Calculations on double perovskite BYNO (biaxially strained by +1% in the (111) plane) with HSE06@PBE yield a calculated Eg (direct) of 4.715 eV. When unstrained Ba2YNbO6 (Fm-3m) is measured, the band gap is 3.8 eV (powder, diffuse reflectance).
Calculations on Sn2S3Se (Imm2, orthorhombic) (biaxially strained by +0.75% in the (001) plane) with DFT-r2SCAN yield a calculated Eg (direct) of 1.093 eV.
Calculations on InBN2 (P3m1, trigonal) with GW (G₀W₀@PBE) yield a calculated Eg (direct) of 0.895 eV.
Calculations on a 2D slab of MoWTe4 with DFT-HSE06 yield a calculated Eg (direct) of 1.484 eV.
With TPSS, we obtain for SnSi4 (Cm) (+2.4% biaxial strain in the (001) plane) a calculated Eg (direct) of 0.193 eV.
With HSE06@PBE, we obtain for Ge3Si3N8 (R-3m, rhombohedral) (under uniaxial strain of +2.4% in the [0001] direction, other dimensions fixed) a calculated Eg (direct) of 3.696 eV.
Calculations on Ti2PbSiO8 (P3m1, trigonal) (P = 2 GPa) with PBEsol0 yield a calculated Eg (direct) of 4.212 eV.
With rev-vdW-DF2, we obtain for SnGeBi4Te8 (C2/m) a calculated Eg (direct) of 0.396 eV.
Calculations on Al2Ga2InAs5 (Cm, monoclinic) (biaxially strained by +2% in the (001) plane) with DFT-r2SCAN yield a calculated Eg (direct) of 1.052 eV.
Calculations on Al2Sc2YN5 (R3m, rhombohedral) (biaxially strained by -1% in the (0001) plane) with DFT-PBEsol (remark: doubtful: the gap is so narrow that the bands may be crossed or inverted) yield a calculated Eg (direct) of 0.918 eV.
Calculations on K6ZnSe4 (P63mc) (at 0.5 GPa) with DFT-r2SCAN yield a calculated Eg (direct) of 2.137 eV.
Calculations on GST124 (R3m, rhombohedral) ([1-100]–[11-20] shear strain: +1.8%) with DFT (LDA) (remark: doubtful: the gap is so narrow that the bands may be crossed or inverted) yield a calculated Eg (direct) of 0.181 eV.
With r2SCAN0, we obtain for CaSr2F6 (Immm, orthorhombic) ((001) in-plane biaxial strain of +3.6%, no out-of-plane cell relaxation) a calculated Eg (direct) of 10.00 eV.
Calculations on calcium bromide chloride (P2/m, monoclinic) (biaxially strained by -2.4% in the (001) plane) with DFT-PBE yield a calculated Eg (direct) of 4.741 eV.
Calculations on NbTaAg2O6 (R3, rhombohedral) (biaxially strained by +1.5% in the (0001) plane) with DFT-HSE06 yield a calculated Eg (direct) of 3.454 eV.
With rev-vdW-DF2, we obtain for Zn2MgTe3 (Cm, monoclinic) a calculated Eg (direct) of 1.197 eV.
With DFT-r2SCAN, we obtain for TiHfGe2O8 (I-4m2, tetragonal) (cell parameters taken from HfSnGe2O8) a calculated Eg (direct) of 3.018 eV.
With GW (G₀W₀@PBEsol), we obtain for lithium gallate (P4/mmm, tetragonal) a calculated Eg (direct) of 3.580 eV. Experimentally, LiGaO2 (orthorhombic, Pna21) has a band gap of 5.6 eV.
Calculations on Ge3SiO8 (R-3, rhombohedral) with GW (G₀W₀@PBE) yield a calculated Eg (direct) of 3.147 eV.
With DFT-HSE06, we obtain for ZrHf2SiO8 (I-4m2, tetragonal) a calculated Eg (direct) of 5.987 eV.
With PBE+D3(BJ), we obtain for Mo4S3Se5 (P3m1, trigonal) a calculated Eg (direct) of 1.116 eV.
Calculations on low cristobalite (silica) with PW91 yield a calculated Eg (direct) of 5.799 eV. When SiO2 (P42/mnm) is measured, the optical gap is 8.75 eV (single crystal, 290 K, optical absorption threshold).
Calculations on TaNb2VO10 (Pm) (at 12 GPa) with DFT-PBEsol yield a calculated Eg (direct) of 1.929 eV.
Calculations on MoWS2Se2 (P-6m2, hexagonal) (biaxially strained by -1.5% in the (0001) plane) with DFT-PBE yield a calculated Eg (direct) of 0.890 eV. In experiments on MoWS2Se2 (alloy, P63/mmc), the optical gap is 1.74 eV (nanostructure, UV-Vis absorbance).
Calculations on gallium(III) selenide (P6_1, hexagonal) (cell parameters taken from In2Se3) with DFT-PBEsol yield a calculated Eg (direct) of 0.945 eV. Experimentally, unstrained Ga2Se3 (α, sphalerite, F-43m) has a smallest direct gap of 2.1 eV.
Calculations on Mo2W2S5Se3 (Pm, monoclinic) (under uniaxial strain of +2.4% in the [100] direction, other dimensions fixed) with HSE06@PBE yield a calculated Eg (direct) of 1.792 eV.
With AM05, we obtain for gallium arsenide (cell parameters taken from GaP) a calculated Eg (direct) of 1.359 eV. In experiments on unstrained GaAs (F-43m), the band gap is 1.42 eV (300 K, bulk).
Calculations on Mg3HgS2Se2 (P3m1, trigonal) (biaxially strained by -1% in the (11-20) plane) with HSE06@PBE yield a calculated Eg (direct) of 2.086 eV.
With PBE0@PBE, we obtain for MgZnO2 (P3m1) (-2.25% uniaxial strain along [11-20]) a calculated Eg (direct) of 3.804 eV. Experimentally, MgZnO2 (alloy, P63mc) has a band gap of 4.5 eV (film).
With GW (G₀W₀@PBE), we obtain for cubic perovskite lead titanate (input space group Pmmm, No. 47) a calculated Eg (direct) of 2.842 eV.
With DFT-PBE, we obtain for LiPSe2 (Cc) (+2.4% biaxial strain in the (100) plane) a calculated Eg (direct) of 1.161 eV.
With revPBE, we obtain for rhombohedral barium titanate a calculated Eg (direct) of 3.334 eV. Measurements on BaTiO3 (tetragonal, P4mm) find a smallest direct gap of 3.13 eV (single crystal, 298 K, from k^2 extrapolation, optical absorption edge).